Computed values

- zinc blende BiGa [F-43m], (110) biaxial strain, ε = -1%: RPBE electronic DOS in a window of about ±0.2 eV centered on the Fermi energy 0.114 states/eV per atom, strain energy 1.090 meV/atom, average in-plane stress (σ_xx + σ_yy)/2 (tensile > 0) -0.637 GPa
- GeSb2Te4 [I-4m2]: rSCAN ΔH_f 0.0 eV/atom [experimental value: GeSb2Te4 (layered tetradymite-like, R-3m): formation enthalpy = -79.14 kJ/mol (298 K, silver-saturated, extrapolated from 455-505 K, EMF of galvanic cells)]
- WFe2B3 [Amm2]: SevenNet-l3i5 (machine-learned potential) (remark: without LO-TO splitting) highest phonon wavenumber at q = 0 (without LO–TO splitting) 708 cm-1
- Janus SnSSe [P3m1]: HSE theoretical direct band gap 2.061 eV
- B20 MnSi, (001) biaxial strain, ε = +1%: PET-OMat-S (machine-learned potential) cell volume per atom 12 Å3/atom [experimental value: unstrained MnSi (P213): volume = 11.84 Å³/atom (diffraction)]
- orthorhombic In12CuAg2Au [Pmm2], under 0.5 GPa: GGA-PBEsol electronic DOS in a window of about ±0.4 eV centered on the Fermi energy 0.347 states/eV per atom
- rhombohedral InS [R3m], lattice parameters set to InSe values: r2SCAN+D3(BJ) theoretical energy band gap 0.9 eV [experimental value: unstrained InS (Pnnm): band gap = 1.9 eV (single crystal, 300 K, optical measurements)]
- B20 NiSi [P2_13], ε_[110] = +3%, uniaxial: LDA (VWN) electronic DOS in a window of about ±0.2 eV centered on the Fermi energy 0.327 states/eV per atom
- ScB3N4 [Pmm2]: PET-MAD-S 1.6 (machine-learned potential) (remark: doubtful: it includes the strain energy of another functional's geometry) ΔH_f -0.6 eV/atom
- rhombohedral Ni4CoSi10 [R-3m]: LDA electronic DOS in a window of about ±0.4 eV centered on the Fermi energy 0.219 states/eV per atom
- tetragonal ordered Ta0.5Nb0.5Ir [P4/mmm], (001) biaxial strain, ε = +1.6%: MACE-MPA-0 (machine-learned potential) (remark: without LO-TO splitting) highest phonon wavenumber at q = 0 (without LO–TO splitting) 190 cm-1
- δ3-MoN, (0001) biaxial strain, ε = -2%: LDA electronic DOS in a window of about ±0.4 eV centered on the Fermi energy 0.416 states/eV per atom, average in-plane stress (σ_xx + σ_yy)/2 (tensile > 0) -14.55 GPa